copper gallium indium oxide (Cu2GaInO4) (P-3m1)
functional: PBEsol
remark: doubtful
average high-frequency dielectric constant: 5.724

Ag2HN (R3m)
functional: HSE03
calculated energy gap: 0.00 eV

zirconium titanium tin sulfide (ZrTi2SnS8), 2D form, +2% in-plane biaxial strain
functional: PBEsol+SOC
calculated smallest valence-to-conduction band gap at the same k-point: 0.635 eV

wurtzite BN
functional: LDA (VWN)
calculated smallest valence-to-conduction band gap at the same k-point: 8.129 eV
measured: BN (hexagonal (h-BN), P63/mmc): smallest direct gap 6.4 eV (film, 300 K, photocurrent spectroscopy)

indium telluride (InTe), 2D form
functional: PBE
E_vac − E_VBM: 5.42 eV

baddeleyite-type HfO2, at 3 gigapascals
functional: PBE
atomic volume: 11.6 A^3/atom
measured: HfO2 (P21/c) at ambient pressure: volume 11.53 Å³/atom (diffraction)

Ti-Ta-Mo-Al compound TiTa2MoAl8 (Imm2)
functional: r²SCAN+rVV10
electronic density of states near the Fermi level (within about 0.4 eV): 0.466 states/eV per atom

Ni-Al compound Ni3Al4 (C2/m), uniaxially strained by -2.4% along [100], zero transverse strain
functional: EAM (force field)
elastic strain energy: 5.159 meV per atom
axial stress under uniaxial loading (tensile positive): -4.886 GPa

barium zirconium tin oxide (Ba6ZrSnO2) (P4/mmm)
functional: SevenNet-0 (machine-learned potential)
C44: 13.57 GPa
Hill-averaged Poisson ratio: 0.349
v_L (polycrystal): 3.367 km s⁻¹
S-wave velocity of the polycrystalline material: 1.623 km s⁻¹
θ_D^el: 166.6 K

hafnium titanium niobium silicide (HfTi2NbSi4) (Pmmm)
functional: PET-OMAD-S (machine-learned potential)
B_0: 139 GPa

VMoC (P3m1), -0.5% biaxial strain in the (11-20) plane
functional: PBE
(11-20) out-of-plane strain: 0.265 %

yttrium scandium oxide (YScO3) (P2/m)
functional: PBE
avg. NN distance at the Y site (7 neighbors): 2.345 Å